Calculated properties

YbBr2 (ytterbium(II) bromide) (Pnnm, orthorhombic) / DFT-r2SCAN / volume: 31.6 Å³ per atom; vs lab value: volume = 33.46 Å³/atom (diffraction)